Calculated properties

Within HSE06, AuPbBi in F-43m is found to have a computed energy gap of 0.0 eV.
tetragonal Ba₂CuCl₆ in I4/mmm, No. 139 was studied in TPSS, where its computed energy gap equals 0.0 eV.
rhombohedral BaLa₂Ir in R-3m, No. 166 ((0001)-plane biaxial strain: +0.5%) was studied in AM05, where its computed energy gap equals 0.0 eV.
Within HSE06, tetragonal CrAu₃ in I4/mmm, No. 139 is found to have a computed energy gap of 0.0 eV.
TlPbGeO3F in P-6m2 (at 10 GPa) was studied in SCAN0, where its computed energy gap equals 3.6 eV.
orthorhombic SrCuO₂ (sheared by +2.25% between the [001] and [100] axes) was studied in HSE06, where its computed energy gap equals 0.0 eV. As measured, SrCuO2 (Cmcm) has an optical gap of 1.42 eV (roughly, for light polarised along the Cu–O chains, at 300 K, by optical absorption and photoreflectance, on a single crystal).
Within HSE06, tetragonal Ba₂CdF₆ in I4/mmm, No. 139 is found to have a computed energy gap of 6.1 eV.
Within r2SCAN, Zn5Al2 in C2/c is found to have a computed energy gap of 0.0 eV.
Sb3Al2N3P2 in Cm was studied in HSE06, where its computed energy gap equals 0.7 eV.
Within r2SCAN, CoPt2 in I41/amd (spins ferromagnetic) is found to have a computed energy gap of 0.0 eV.
rhombohedral TlBiSTe in R3m, No. 160 was studied in HSE06, where its computed energy gap equals 1.0 eV.
rhombohedral Cd₅SSeTe₃ in R3m, No. 160 was studied in LDA, where its computed energy gap equals 0.0 eV.
trigonal NbPt₄S₆Se₄ in P3m1, No. 156 was studied in HSE06, where its computed energy gap equals 0.0 eV.
Within sX-LDA, monoclinic C₂H₁₂F₆N₆Ti in C2/m, No. 12 (2 GPa) is found to have a computed energy gap of 3.7 eV.
cubic YCoZn₄ in F-43m, No. 216 (10 GPa) was studied in PBE0, where its computed energy gap equals 0.7 eV.
tetragonal HfTiPd₄ in P4/mmm, No. 123 was studied in OFR2, where its computed energy gap equals 0.0 eV.
Within rSCAN, rhombohedral La₂RuAlO₆ in R-3, No. 148 is found to have a computed energy gap of 0.0 eV.
Al4InGaP4As2 in Cm (+1.5% uniaxial strain along [001]) was studied in HSE06, where its computed energy gap equals 2.1 eV.
orthorhombic BaCaTi₂O₆ in Pmm2, No. 25 (lattice parameters set to BaSrTi₂O₆ values) was studied in HSE06, where its computed energy gap equals 3.8 eV.
orthorhombic Cs₄Ag₂PAs in Amm2, No. 38 ((100) in-plane biaxial strain of +1.6%, no out-of-plane cell relaxation) was studied in HSE06, where its computed energy gap equals 1.7 eV.
D019 Ti₃In in P6₃/mmc, No. 194 ((0001)-plane biaxial strain: -0.5%) was studied in LDA, where its computed energy gap equals 0.0 eV.
Within LDA, monoclinic Pb₂SnHgS₄ in P2/m, No. 10 (lattice parameters set to Pb₂SnHgSe₄ values) is found to have a computed energy gap of 0.0 eV.
Within PBEsol, CaSiF6 in R-3 (-2% uniaxial strain along [0001]) is found to have a computed energy gap of 7.7 eV.
Within r2SCAN, tetragonal MnSnGe in I4mm, No. 107 (↑↑↓↓ spin order) is found to have a computed energy gap of 0.0 eV.